{"formula": "O7 Si2 Sr1 Zr1", "sg": "C2", "xc": "HSE06", "ion-clamped dielectric constant": 3.07, "refractive index (RI)": 1.75, "birefringence": 0.044, "R (below E_g)": 0.075, "electronic polarizability [Å³ per formula unit]": 13.8}
{"formula": "Ca3Fe2TiO8", "sg": "P21", "xc": "r²SCAN+U and HSE06", "ion-clamped dielectric constant": 4.46, "vibrational part of the static dielectric constant": 20.6, "refractive index (RI)": 2.11, "birefringence": 0.034, "R (below E_g)": 0.128, "electronic polarizability [Å³ per formula unit]": 21.5}
{"formula": "ScF3", "sg": "Pm-3m", "xc": "HSE06", "ion-clamped dielectric constant": 2.01, "refractive index (RI)": 1.42, "birefringence": 0.000, "R (below E_g)": 0.030, "electronic polarizability [Å³ per formula unit]": 3.95, "observed": "refractive index 1.401 (at 589 nm)"}
{"formula": "BaTa2N4", "sg": "Cc", "xc": "r²SCAN", "ion-clamped dielectric constant": 5.19, "vibrational part of the static dielectric constant": 6.63, "refractive index (RI)": 2.28, "birefringence": 0.148, "R (below E_g)": 0.152, "electronic polarizability [Å³ per formula unit]": 18.9}
{"formula": "Mg2ScSbO6", "sg": "R3", "xc": "r²SCAN", "ion-clamped dielectric constant": 3.68, "vibrational part of the static dielectric constant": 8.49, "refractive index (RI)": 1.92, "birefringence": 0.013, "R (below E_g)": 0.099, "electronic polarizability [Å³ per formula unit]": 12.4}
{"formula": "Mg1 Mn1 O6 Ti2", "sg": "R3", "xc": "r²SCAN+U and HSE06", "ion-clamped dielectric constant": 4.62, "vibrational part of the static dielectric constant": 14.7, "refractive index (RI)": 2.15, "birefringence": 0.206, "R (below E_g)": 0.133, "electronic polarizability [Å³ per formula unit]": 13.8}
{"formula": "Au2 Cu1 P1 S4", "sg": "P1", "xc": "HSE06", "ion-clamped dielectric constant": 7.11, "refractive index (RI)": 2.67, "birefringence": 0.190, "R (below E_g)": 0.207, "electronic polarizability [Å³ per formula unit]": 26.2}
{"formula": "Mg3 O11 Ta6", "sg": "P-3m1", "xc": "r²SCAN", "ion-clamped dielectric constant": 6.27, "vibrational part of the static dielectric constant": 5.59, "refractive index (RI)": 2.50, "birefringence": 0.447, "R (below E_g)": 0.184, "electronic polarizability [Å³ per formula unit]": 35.9}
{"formula": "F10 Rb1 Sc3", "sg": "Pmma", "xc": "HSE06", "ion-clamped dielectric constant": 2.22, "refractive index (RI)": 1.49, "birefringence": 0.028, "R (below E_g)": 0.039, "electronic polarizability [Å³ per formula unit]": 13.7}
{"formula": "Ga2 S3 Te1 Zn1", "sg": "P1", "xc": "HSE06", "ion-clamped dielectric constant": 6.02, "refractive index (RI)": 2.45, "birefringence": 0.056, "R (below E_g)": 0.177, "electronic polarizability [Å³ per formula unit]": 24.5}
{"formula": "orthorhombic AgF2", "xc": "r²SCAN and HSE06", "ion-clamped dielectric constant": 3.77, "vibrational part of the static dielectric constant": 3.84, "refractive index (RI)": 1.94, "birefringence": 0.518, "R (below E_g)": 0.103, "electronic polarizability [Å³ per formula unit]": 4.80}
{"formula": "CaCoSi2O6 pyroxene", "xc": "HSE06", "ion-clamped dielectric constant": 3.01, "refractive index (RI)": 1.73, "birefringence": 0.033, "R (below E_g)": 0.072, "electronic polarizability [Å³ per formula unit]": 10.6}
{"formula": "Ag2 Sb1 Se4 Y1", "sg": "P2/m", "xc": "r²SCAN", "ion-clamped dielectric constant": 14.4, "vibrational part of the static dielectric constant": 93.0, "refractive index (RI)": 3.80, "birefringence": 0.492, "R (below E_g)": 0.340, "electronic polarizability [Å³ per formula unit]": 37.5}
{"formula": "Bi3 O6 Sc1", "sg": "R-3", "xc": "HSE06", "ion-clamped dielectric constant": 5.06, "refractive index (RI)": 2.25, "birefringence": 0.086, "R (below E_g)": 0.148, "electronic polarizability [Å³ per formula unit]": 22.0}
{"formula": "Ni1 P2 Se6", "sg": "C2", "xc": "r²SCAN and r²SCAN+rVV10", "ion-clamped dielectric constant": 16.4, "vibrational part of the static dielectric constant": 1.34, "refractive index (RI)": 4.05, "birefringence": 1.331, "R (below E_g)": 0.365, "electronic polarizability [Å³ per formula unit]": 42.1}
{"formula": "O5 Re1 Sm2", "sg": "P4/n", "xc": "r²SCAN", "ion-clamped dielectric constant": 5.03, "vibrational part of the static dielectric constant": 13.1, "refractive index (RI)": 2.24, "birefringence": 0.001, "R (below E_g)": 0.147, "electronic polarizability [Å³ per formula unit]": 14.7}
{"formula": "TlBa2SbO6", "sg": "Fm-3m", "xc": "HSE06", "ion-clamped dielectric constant": 4.61, "refractive index (RI)": 2.15, "birefringence": 0.000, "R (below E_g)": 0.133, "electronic polarizability [Å³ per formula unit]": 19.5}
{"formula": "As1 Rb3", "sg": "P63/mmc", "xc": "r²SCAN and r²SCAN+rVV10", "ion-clamped dielectric constant": 6.83, "vibrational part of the static dielectric constant": 6.74, "refractive index (RI)": 2.61, "birefringence": 0.267, "R (below E_g)": 0.199, "electronic polarizability [Å³ per formula unit]": 26.3}
{"formula": "O4 Si1 V2", "sg": "Fd-3m", "xc": "HSE06", "ion-clamped dielectric constant": 4.35, "refractive index (RI)": 2.09, "birefringence": 0.000, "R (below E_g)": 0.124, "electronic polarizability [Å³ per formula unit]": 8.81}
{"formula": "F4 Mn1", "sg": "P21/c", "xc": "HSE06", "ion-clamped dielectric constant": 2.71, "refractive index (RI)": 1.65, "birefringence": 0.111, "R (below E_g)": 0.060, "electronic polarizability [Å³ per formula unit]": 5.07}
{"formula": "LaMg3P3", "sg": "P63/mmc", "xc": "r²SCAN", "remark": "has imaginary modes", "ion-clamped dielectric constant": 8.18, "refractive index (RI)": 2.86, "birefringence": 0.080, "R (below E_g)": 0.232, "electronic polarizability [Å³ per formula unit]": 27.8, "highest LO frequency of the IR-active modes [cm^-1]": 441}
{"formula": "Ag1 Se3 Sr1 Y1", "sg": "Cmcm", "xc": "r²SCAN and r²SCAN+rVV10", "ion-clamped dielectric constant": 6.63, "vibrational part of the static dielectric constant": 9.52, "refractive index (RI)": 2.57, "birefringence": 0.125, "R (below E_g)": 0.194, "electronic polarizability [Å³ per formula unit]": 23.6}
{"formula": "Cr1 O8 P2", "sg": "C2/c", "xc": "r²SCAN+U and HSE06", "ion-clamped dielectric constant": 3.60, "vibrational part of the static dielectric constant": 5.90, "refractive index (RI)": 1.90, "birefringence": 0.256, "R (below E_g)": 0.096, "electronic polarizability [Å³ per formula unit]": 15.6}
{"formula": "Mn1 O3 Tb1", "sg": "Pnma", "xc": "HSE06", "ion-clamped dielectric constant": 4.97, "refractive index (RI)": 2.23, "birefringence": 0.085, "R (below E_g)": 0.145, "electronic polarizability [Å³ per formula unit]": 7.77, "observed": "electronic permittivity 5.07 (orthorhombic distorted perovskite, single crystal, along a, infrared reflectivity)"}